Computed values

orthorhombic ordered Ge0.25Si0.75O2 [Immm] / GGA-PBEsol / cell parameter a 5.465 Å / unit-cell parameter b 5.994 Å / unit-cell edge length c 6.043 Å / density 4.779 g/cm^3 / mean NN distance 1.779 Å / minimum first-shell distance around Si 1.763 Å
cubic titanium carbide (TiC) [Fm-3m], constrained to the HfC lattice / RPBE+SOC / density of states within about 0.2 eV of the Fermi energy 0.175 states/eV per atom / avg. Fermi velocity vF 5.300 10⁵ m/s
CSn3 [Pm] / LDA / density of states within about 0.4 eV of the Fermi energy 0.387 states/eV per atom
orthorhombic MgCd2STe2 [Imm2], biaxially strained by +2% in the (100) plane / LDA / theoretical min. direct gap 0.773 eV
orthorhombic ordered InCl0.5I0.5 [Amm2], biaxially strained by +1.2% in the (001) plane / GLLB-SC / me* 0.31 m₀
rock-salt CsH / GGA-PBEsol / cell parameter a 6.260 Å / density 3.627 g/cm^3 / mean NN distance 3.130 Å [measured: a = 6.38 Å (NaCl type (B1)), density = 3.42 g/cm³ (cubic, 298 K)]
monoclinic ordered PdGe0.5Si0.5 [P21], biaxially strained by +1.5% in the (100) plane / GGA-PBEsol / density of states within about 0.2 eV of the Fermi energy 0.287 states/eV per atom / average in-plane stress (tensile positive) 2.260 GPa
wurtzite BN / LDA / V/N 5.8 Å^3/atom [measured: BN (F-43m): volume = 5.91 Å³/atom (diffraction)]
orthorhombic ordered InTe0.5S0.5 [Fmmm], biaxially strained by +1.6% in the (001) plane / PET-MAD-S 1.6 (machine-learned potential) / strain energy 2.182 meV/atom / average in-plane stress (tensile positive) 0.736 GPa
TiGa2 [P6/mmm] / SCAN / density of states within about 0.2 eV of the Fermi energy 0.711 states/eV per atom / avg. Fermi velocity vF 3.089 10⁵ m/s / spin polarization around the Fermi energy 48.25 % / maximum site-projected spin moment 0.393 μB
orthorhombic ordered Hf0.5Ti0.5Si0.5Ge0.5 [Pmm2] / SCAN (remark: doubtful: it includes the strain energy of another functional's geometry) / E_form -0.48 eV/atom
orthorhombic ordered In0.25Al0.75P0.5As0.5 [Fmm2] / GFN1-xTB (tight binding) / relative energy vs. Pmm2 ordering -23.25 meV/atom
rhombohedral NiCu5Al2 intermetallic [R-3m], constrained to the AgCu5Al2 lattice / BLYP / density of states within about 0.2 eV of the Fermi energy 0.373 states/eV per atom
tantalum selenide (TaSe2), 2D form, constrained to the TaS2 lattice / GGA-PBE / mean NN distance 2.585 Å / thickness d from the bottommost to the topmost atom 3.444 Å / average nearest-neighbor distance at the 3-coordinate Se site 2.585 Å
ordered W0.5Mo0.5S2, 2D form / PW91 / electron affinity (EA) 5.53 eV
chalcopyrite ZnSiAs2, biaxially strained by -3% in the (001) plane / GGA-PBEsol (remark: doubtful) / static dielectric constant κ 14.4
tetragonal aluminum niobium oxide (AlNbO4) [P-4m2] / GGA-PBE (remark: doubtful) / hole eff. mass (directional harmonic avg.) 1.043 m₀
AgNO3 [R3m] / WC / V/N 12.1 Å^3/atom [measured: AgNO3 (Pbca): volume = 12.97 Å³/atom (diffraction)]
GeSiO4 [F-43m], on the lattice of HfSiO4 / PET-OMat-S (machine-learned potential) / min. optical phonon freq. at Γ (imag. as negative) 154.6 cm^-1
L12 TaIr3 [Pm-3m] / GGA-PBEsol / density of states within about 0.2 eV of the Fermi energy 0.378 states/eV per atom / avg. Fermi velocity vF 5.854 10⁵ m/s
orthorhombic Au2CuSn3 intermetallic [Cmc21] / PET-OMAD-S (machine-learned potential) / V/N 21.1 Å^3/atom
La5MnPb3 [P63/mcm] / GGA-PBE / E_form -0.37 eV/atom
rhombohedral lithium calcium cadmium germanide (Li4CaCdGe2) [R-3m], biaxially strained by -2% in the (0001) plane / GGA-PBEsol / theoretical energy band gap 0.00 eV
cubic ordered Sr0.5Ca0.5TiO3 [Fm-3m] / r²SCAN (remark: doubtful: it includes the strain energy of another functional's geometry) / E_form -3.46 eV/atom